Calculated properties

Crystal & Space group & Theory & Remark & Result & measured \\
\hline
B$_{22}$P$_4$S$_3$ & R-3m & HSE06 & - & calculated direct gap E$_g$^dir 3.15 eV & - \\
NiBaO₃ & Pnma, orthorhombic & HSE06 & - & calculated direct gap E$_g$^dir 3.28 eV & - \\
SnIn$_2$CdN$_4$ & Pmn2$_1$ & HSE06 & - & calculated direct gap E$_g$^dir 0.78 eV & - \\
ScSbS3 & Pnma & HSE06 & - & calculated direct gap E$_g$^dir 2.06 eV & - \\
VBiK$_2$O$_6$ & P2$_1$2$_1$2$_1$ & HSE06 & - & calculated direct gap E$_g$^dir 2.83 eV & - \\
SF$_7$B & P2$_1$3 & HSE06 & - & calculated direct gap E$_g$^dir 7.69 eV & - \\
InLiSe$_2$ & Fd-3m & HSE06 & - & calculated direct gap E$_g$^dir 1.86 eV & InLiSe2 (Pna21): band gap 2.83 eV (300 K, UV-vis-NIR transmission) \\
NbTaK$_2$O$_6$ & R3m & HSE06 & - & calculated direct gap E$_g$^dir 3.58 eV & - \\
Lu4SnGe2O12 & Cm & HSE06 & - & calculated direct gap E$_g$^dir 4.63 eV; ρ 8.54 g/cm^3 & - \\
MoWSe$_4$ & P-6m2 & HSE06+D3 & - & calculated direct gap E$_g$^dir 1.85 eV; calculated E$_g$^SOC 1.20 eV; ρ 8.60 g/cm^3; decomposition energy (negative if stable) 16 meV atom⁻¹ & Mo0.5W0.5Se2 (monolayer, P63/mmc): optical gap 1.57 eV (monolayer, 300 K, photoluminescence); MoWSe4 (alloy, P63/mmc): smallest direct gap 1.6 eV (80 K, reflectance) \\
BaTa2Si4O14 & Cmm2 & HSE06 & - & calculated direct gap E$_g$^dir 5.65 eV & - \\
Ru$_2$Gd$_5$O$_{12}$ & C2/m & HSE06 & - & calculated direct gap E$_g$^dir 2.11 eV & - \\
Ca$_2$OCl$_2$ & Ibam & HSE06 & - & calculated direct gap E$_g$^dir 5.72 eV & - \\
orthorhombic LaYO3 & Pnma & HSE06 & - & calculated direct gap E$_g$^dir 6.33 eV; calculated E$_g$^SOC 6.31 eV & - \\
MoO$_3$ & P31c & HSE06 & - & calculated direct gap E$_g$^dir 4.05 eV; calculated E$_g$^SOC 3.81 eV; ρ 4.72 g/cm^3; decomposition energy (negative if stable) 63 meV atom⁻¹ & MoO3 (Pnma): density 4.696 g/cm³ (299 K); MoO3 (orthorhombic alpha-MoO3, Pnma): smallest direct gap 3.2 eV (nanostructure, diffuse reflectance spectroscopy), band gap 3.2 eV \\
SnZrO$_4$ & Pmn2$_1$ & HSE06 & - & calculated direct gap E$_g$^dir 3.81 eV; calculated E$_g$^SOC 3.82 eV & - \\
GaScYSbO$_7$ & Imma & r2SCAN & - & calculated direct gap E$_g$^dir 3.61 eV & - \\
Ba2WO5 & Pnma & HSE06 & - & calculated direct gap E$_g$^dir 4.42 eV; calculated E$_g$^SOC 4.33 eV; ρ 7.28 g/cm^3; decomposition energy (negative if stable) -21 meV atom⁻¹ & band gap 3.9 eV (powder, UV-vis diffuse reflectance) \\
Sn$_3$Sc$_2$TeO$_{12}$ & Cmmm & HSE06 & - & calculated direct gap E$_g$^dir 3.57 eV & - \\
GaInTe$_2$ & P6$_3$mc & HSEsol & - & calculated direct gap E$_g$^dir 1.02 eV; ρ 5.57 g/cm^3; decomposition energy (negative if stable) 23 meV atom⁻¹ & - \\
Zr$_5$Hf$_3$Ba$_8$O$_{24}$ & R-3m & HSEsol & - & calculated direct gap E$_g$^dir 4.84 eV; calculated E$_g$^SOC 4.80 eV; ρ 7.16 g/cm^3; decomposition energy (negative if stable) 0 meV atom⁻¹ & - \\
TaLiCs$_2$O$_4$ & Cmc2$_1$ & HSE06 & - & calculated direct gap E$_g$^dir 5.61 eV; calculated E$_g$^SOC 5.60 eV; ρ 5.13 g/cm^3; decomposition energy (negative if stable) 2 meV atom⁻¹ & - \\
PrK$_2$SbS$_4$ & Cm & HSE06 & 4f levels left out & calculated direct gap E$_g$^dir 2.23 eV; calculated E$_g$^SOC 1.38 eV & - \\
MgPb$_4$S$_5$ & R-3m & HSE06 & - & calculated direct gap E$_g$^dir 1.05 eV; calculated E$_g$^SOC 0.33 eV & - \\